Task: estimate the LDA result for tetragonal PbCdSe2 (I-42d).
Answer: volume 31.8 Å³/atom

Q: What does PBEsol give for A15 V3Ge?
A: The volume is 13.0 Å³/atom.
Experiment gives it a volume of 13.61 Å³/atom (diffraction).

Task: estimate the HSE06 result for trigonal Cd3STe2 (P3m1).
Answer: volume 31.9 Å³/atom

Q: What does r2SCAN give for Sc2CoAlGe (C2/m)?
A: The volume is 17.3 Å³/atom.

Q: What does rVV10 give for triclinic C4H5NO4S (P-1) (+4.5% biaxial strain in the (001) plane)?
A: The volume is 10.4 Å³/atom.
In experiments on unstrained C4H5NO4S (P-1), the volume is 10.29 Å³/atom (150 K, diffraction).

Q: What does HSE06 give for trigonal ordered Ta0.5Nb0.5Co2 (P-3m1) (remark: doubtful)?
A: The volume is 13.5 Å³/atom.

Task: estimate the PBEsol result for rhombohedral silver aluminium sulfide (R3m).
Answer: volume 18.0 Å³/atom
When AgAlS2 (P3m1) is measured, the volume is 18.14 Å³/atom (diffraction).

Task: estimate the r2SCAN result for cubic CaPbSn2O6 (Fm-3m).
Answer: volume 13.3 Å³/atom

Task: estimate the r2SCAN+D3(BJ) result for triclinic C14H16N2O6 (P-1) (at 4 GPa).
Answer: volume 7.3 Å³/atom

Task: estimate the MACE-MPA-0 (machine-learned potential) result for Ni2SiO4 (Fd-3m) (+1% biaxial strain in the (001) plane).
Answer: volume 9.7 Å³/atom
Experimentally, unstrained Ni2SiO4 (Fd-3m) has a volume of 9.30 Å³/atom (296 K, diffraction).

Q: What does r2SCAN give for monoclinic ordered BaCaZnAs0.5P0.5Bi (Cm) (at 1.5 GPa)?
A: The volume is 28.6 Å³/atom.

Task: estimate the HSEsol result for hexagonal Hf6ZnBi2 (P-62m).
Answer: volume 21.4 Å³/atom